First-principles data

Within DFT-r2SCAN, Mg6CaSr2N6 in P-31m, #162 is found to have a volume of 13.9 Å³ per atom.

Within SevenNet-l3i5 (machine-learned potential), Ti2SiC in P4/mmm, #123 is found to have an energy of formation of -0.23 eV per atom.

Within DFT (LDA), Ag2BeSiS4 in I-42m, #121 is found to have an energy of formation of -0.59 eV per atom.

Within DFT-HSE06, LuScV2O8 in I-4 is found to have an energy of formation of -3.01 eV per atom.

Within DFT-HSE06, AlGa3As2Sb2 in R3m, #160 is found to have a calculated band gap of 0.27 eV.

Within ωB97X, GeSi3 in P3m1 (-2.4% biaxial strain in the (0001) plane) is found to have a calculated smallest direct gap of 6.120 eV.

ScInO3 in P63/mmc, #194 was studied in PET-OMAD-S (machine-learned potential), where its volume equals 12.7 Å³ per atom.

Within MACE-MPA-0 (machine-learned potential), Cu3Pt2Co in Cmcm, #63 is found to have a bulk modulus of 175 GPa.

VZrTa3N5 in P3m1, #156 was studied in DFT-r2SCAN, where its density of states within about 0.2 eV of the Fermi level equals 0.222 states/eV per atom.

In3Al2N2As3 in R3m was studied in TM, where its density of states within about 0.2 eV of the Fermi level equals 0.071 states/eV per atom.

Cu6MoTi2 in P6/mmm, #191 was studied in optB88-vdW, where its calculated band gap equals 0.00 eV.

Within DFT-PBEsol, Ti3Ge in Cmcm, #63 is found to have a calculated band gap of 0.00 eV.

In the lab, CoFe0.5Al0.5 (Pm-3m) shows an ordered moment of 2.68 μB (film, 10 nm, for Fe, 300 K, XMCD sum rules). Within DFT (LDA), full-Heusler AlFeCo2 (+1.5% [111] uniaxial strain) is found to have a density of states within about 0.2 eV of the Fermi level of 0.377 states/eV per atom, a mean Fermi velocity of 4.771 10⁵ m/s, a spin polarisation near the Fermi level of 22.50 % and a largest spin moment on one atom of 2.642 μB.

As measured, unstrained Mg2Si (Fm-3m) has a smallest direct gap of 2.17 eV. Mg2Si in Fm-3m (-1% biaxial strain in the (001) plane) was studied in DFT-HSE06, where its calculated smallest direct gap equals 2.640 eV, its energy relative to the unstrained cell equals 1.919 meV/atom and its mean in-plane stress, positive in tension equals -1.472 GPa.

Be2CdZnSe4 in P3m1 was studied in r²SCAN+D3(BJ)-ATM, where its calculated smallest direct gap equals 1.847 eV.

Within DFT-HSE06, WRuTiN3 in P-6, #174 is found to have a density of states within about 0.2 eV of the Fermi level of 0.352 states/eV per atom.

Within DFT (LDA), SnSiGe2S4Se4 in C2/m, #12 is found to have a calculated band gap of 0.00 eV.

Within r²SCAN+D4, Al3In2N5 in R3m, #160 (P = 20 GPa) (remark: without LO-TO splitting) is found to have a top optical phonon of 951 cm⁻¹.

AlInSb2 in P3m1, #156 (biaxially strained by -1.5% in the (0001) plane) was studied in PBEsol+D3(BJ), where its calculated smallest direct gap equals 0.317 eV.

Ba2RuRhSn2 in P-4m2 was studied in DFT-r2SCAN (remark: without LO-TO splitting), where its top optical phonon equals 205 cm⁻¹.

Eu2Fe4AsP3 in Amm2 was studied in DFT-PBEsol, where its density equals 7.841 g/cm³, its mean distance to the nearest neighbour equals 2.353 Å, its lattice constant a equals 5.403 Å, its lattice constant b equals 5.400 Å, its lattice constant c equals 10.09 Å and its mean distance from the Fe site to its 4 nearest neighbours equals 2.206 Å.

WLuSr2O6 in C2/m, #12 (strained +4.5% in shear between [100] and [010]) was studied in DFT-PBEsol, where its lowest optical phonon at the zone centre (negative if imaginary) equals 39.95 cm⁻¹.

TiLaN2 in R-3m, #166 was studied in r²SCAN-L, where its volume equals 13.0 Å³ per atom.

InB3N4 in P-43m, #215 was studied in DFT-r2SCAN, where its volume equals 8.1 Å³ per atom.

Within PET-OMat-S (machine-learned potential), Ga3CuAs2Te2 in P-4m2, #115 is found to have a shear modulus (Hill average) of 29.78 GPa, a Young's modulus (Hill average) of 75.15 GPa, an elastic constant C11 of 93.39 GPa, an elastic constant C12 of 25.75 GPa, an elastic constant C13 of 38.87 GPa and an elastic constant C33 of 79.07 GPa.

BiYK2Se4 in P2/m, #10 was studied in DFT-PBEsol, where its static permittivity equals 18.3.

Within DFT-r2SCAN, rutile VO2 in P42/mnm is found to have a density of states within about 0.4 eV of the Fermi level of 0.462 states/eV per atom, a spin polarisation near the Fermi level of 99.58 %, a highest zone-centre vibration of the computed cell of 644.7 cm⁻¹ and a largest spin moment on one atom of 0.960 μB.

MoV2Te6 in C2/m, #12 was studied in optB86b-vdW, where its density of states within about 0.4 eV of the Fermi level equals 0.547 states/eV per atom.

Al2Ag2S3Te in C2, #5 was studied in DFT-r2SCAN, where its mean electronic relative permittivity equals 5.887 and its long-wavelength refractive index (mean over directions) equals 2.426.

SnCu4Ag in F-43m, #216 was studied in DFT-r2SCAN, where its density of states within about 0.2 eV of the Fermi level equals 0.379 states/eV per atom.

TiAg4Te2S2 in C2, #5 was studied in DFT-PBEsol, where its mean electron mass equals 2.07 electron masses.

Within HSEsol, InTaS2 in P-6m2, #187 (-1.2% [0001] uniaxial strain) is found to have a density of states within about 0.2 eV of the Fermi level of 0.268 states/eV per atom and a mean Fermi velocity of 4.459 10⁵ m/s.